Computed values

At the hybrid DFT (HSE06) level, aluminum tetraoxycarbide [Cmc2$_1$, no. 36] ((001)-plane biaxial strain: +2%, cell clamped out of plane) (remark: doubtful: two programs disagree under PBEsol) shows an E$_{strained}$ − E$_{unstrained}$ of 10.02 meV/atom.
At the MACE-MPA-0 (machine-learned potential) level, MgFeC$_2$O$_6$ [R$\bar{3}$, no. 148] shows a lowest optical-branch frequency at the BZ center (negative for an imaginary mode) of 163.6 cm-1.
At the PET-OMat-S (machine-learned potential) level, Mn2CoGe [F-43m] shows a bulk modulus K of 227 GPa.
According to PBEsol+DMFT, Ir5Co [Cmmm] has a largest long-lived d-shell local moment in the paramagnetic state of 0.373 μ_B, a largest instantaneous d-shell moment m$_{inst}$ of 1.554 μ_B and a quasiparticle mass enhancement 1/Z of 1.174.
According to PET-OMAD-S (machine-learned potential), YLuC$_3$N$_6$ [Cm, no. 8] has an arithmetic mean of the Voigt and Reuss shear moduli of 36.85 GPa, a Young's modulus E in the Hill approximation of 98.47 GPa, a ν$_H$ of 0.336, a polycrystalline longitudinal sound velocity of 5.591 km s⁻¹, a S-wave velocity of the polycrystalline material of 2.778 km s⁻¹ and a Debye temperature Θ$_D$ from the average sound velocity of 403.9 K.
According to DFT-PBEsol, Zr2PtNiGe2 [R3m] has a Debye temperature Θ$_D$ from the average sound velocity of 359.8 K.
According to PET-OMat-S (machine-learned potential), Co$_5$Ir$_2$ [C2/m, no. 12] has a ΔE$_f$ of 0.04 eV atom⁻¹.
At the DFT-PBEsol level, Hf2MnPt9 [P4/mmm] (no spin) shows an electronic DOS in a window of about ±0.4 eV centered on the Fermi energy of 1.060 states/eV per atom and a total energy relative to the ferromagnetically initialized calculation of 1977 meV per Mn atom.
According to optB88-vdW, FeCo$_2$Se$_4$ [C2/m, no. 12] (remark: doubtful: it includes the strain energy of another functional's geometry) has a ΔE$_f$ of -0.19 eV atom⁻¹.
According to SCAN+rVV10, 1T-vanadium disulfide (pressure: 4.5 GPa) has an electronic DOS in a window of about ±0.2 eV centered on the Fermi energy of 0.668 states/eV per atom and an average v$_F$ of 3.470 10⁵ m/s.
At the PBEsol+DMFT level, Mo$_3$S$_4$Se$_2$ [Cm, no. 8] (ε$_{biax}$ = +1.5% in the (001) plane) shows a computed band gap E$_g$ of 0.99 eV.
At the DFT (r2SCAN) level, HfNb5CrN7 [I4mm] shows a V/N of 10.7 Å^3/atom.
According to r²SCAN+rVV10, Bi$_2$RuFeO$_6$ [P4/mmm, no. 123] has an electronic DOS in a window of about ±0.2 eV centered on the Fermi energy of 0.234 states/eV per atom, a spin polarization near the Fermi level of -68.77 % and a maximum site-projected spin moment of 4.003 μ_B.
At the DFT (r2SCAN) level, Hf$_6$CuTe$_2$ [P$\bar{6}$2m, no. 189] shows a volumetric mass density of 12.42 g/cm3, an avg. NN distance r$_{NN}$ of 2.801 angstrom, a length of lattice vector a of 7.551 angstrom, a lattice constant c of 3.762 angstrom and a mean radius of the first coordination shell around the hafnium site of 3.107 angstrom.
According to hybrid DFT (HSE06), Pb$_4$CdS$_3$Se$_2$ [R3m, no. 160] (ε$_{biax}$ = -0.75% in the (11$\bar{2}$0) plane) has a V/N of 26.1 Å^3/atom.
According to DFT-PBEsol, InAlO$_3$ [R3c, no. 161] (ε$_{biax}$ = -2% in the (10$\bar{1}$0) plane) has a V/N of 9.9 Å^3/atom.
According to MACE-MPA-0 (machine-learned potential), nickel germanate [Fd$\bar{3}$m, no. 227] has a V/N of 10.4 Å^3/atom.
According to PET-OMat-S (machine-learned potential), CoPtRu2Si5 [P3m1] has a lowest optical-branch frequency at the BZ center (negative for an imaginary mode) of 68.44 cm-1.
According to DFT (r2SCAN), Sn2Cd2Se3Te [C2/m] (at 1.5 GPa) has a first-shell Te bond distance (max.) of 3.075 angstrom and a relative volume change of -2.527 %.
According to PET-OMat-S (machine-learned potential), Sc$_2$CoRh$_3$Sn$_2$ [Fmmm, no. 69] (+3% strain along [100], no Poisson relaxation) has an E$_{strained}$ − E$_{unstrained}$ of 8.870 meV/atom and an applied uniaxial stress (σ > 0 for tension) of 5.582 GPa.
At the DFT-PBEsol level, gallia [Pbca, no. 61] shows a lowest optical-branch frequency at the BZ center (negative for an imaginary mode) of 86.88 cm-1, an average high-frequency dielectric constant of 4.570 and an orientationally averaged refractive index in the long-wavelength limit of 2.138. In experiments on Ga2O3 (C2/m), the refractive index is 1.88 (single crystal, at 980 nm, higher of two values). In experiments on Ga2O3 (β, C2/m), the electronic permittivity is 3.57.
According to HSEsol, xenon [P6$_3$/mmc, no. 194] (pressure: 1.5 GPa) has a computed direct band gap of 7.296 eV and a direction-averaged hole mass m$_h$ (harmonic mean) of 1.179 m_0. As measured, Xe (solid, Fm-3m) at ambient pressure has a band gap of 9.3 eV (55 K).
According to DFT (r2SCAN), brookite TiO2 [Pbca] (+0.75% uniaxial strain along [100]) has a length of lattice vector a of 5.188 angstrom, a unit-cell parameter b of 9.165 angstrom, a lattice constant c of 5.449 angstrom, a volumetric mass density of 4.095 g/cm3, an avg. NN distance r$_{NN}$ of 1.892 angstrom and a shortest center-to-vertex distance in the O coordination polyhedron of 1.873 angstrom. When TiO2 (Pbca) is measured, a = 5.138 Å (single crystal, 298 K, single-crystal X-ray diffraction, on the paper's own axes). When unstrained TiO2 (brookite, Pbca) is measured, the density is 4.11 g/cm³ (typical value for natural mineral).
At the mBJ level, Ge3Cl8 [F-43c] shows a computed band gap E$_g$ of 4.68 eV.